First-principles data

1. CoCN2 (P63/mmc), -3% biaxial strain in the (0001) plane: r2SCAN+rVV10 average volume per atom 8.3 Å³ per atom
2. AlB3PNAs2 (Cm): LDA average volume per atom 12.3 Å³ per atom
3. Zn₅S₂SeTe₂ (Cm, No. 8): PBEsol average volume per atom 23.0 Å³ per atom
4. C15 NdPt₂: MACE-MPA-0 (machine-learned potential) average volume per atom 19.8 Å³ per atom [experimental value: volume 18.98 Å³/atom (diffraction)]
5. calcia (P4₂/mnm, No. 136): PBEsol average volume per atom 18.0 Å³ per atom [experimental value: CaO (Fm-3m): volume 13.92 Å³/atom (300 K, diffraction)]
6. ordered HgS₀.₆Te₀.₄ (I4̄m2, No. 119): PBEsol average volume per atom 28.8 Å³ per atom
7. LaCuAlSi2 (I-4m2): r2SCAN+SOC average volume per atom 18.1 Å³ per atom
8. α-V2O5 (Pmmn), -1.5% biaxial strain in the (100) plane: PET-OMAD-S (machine-learned potential) average volume per atom 12.6 Å³ per atom [experimental value: unstrained V2O5 (Pmmn): volume 12.91 Å³/atom (diffraction)]
9. TaPd₂ (Immm, No. 71), ε_biax = -1.5% in the (100) plane: vdW-DF-cx average volume per atom 15.2 Å³ per atom [experimental value: unstrained TaPd2 (Immm): volume 15.36 Å³/atom (diffraction)]
10. Cd2HgZnSe3S (Pmm2), +1.2% biaxial strain in the (001) plane: r2SCAN average volume per atom 26.6 Å³ per atom
11. ordered Si₀.₅Sn₀.₅ (P6₃mc, No. 186), ε_biax = -1.5% in the (0001) plane: PBEsol average volume per atom 26.3 Å³ per atom
12. Li₂InGaSe₄ (I4̄, No. 82), pressurized to 6 GPa: r2SCAN average volume per atom 21.9 Å³ per atom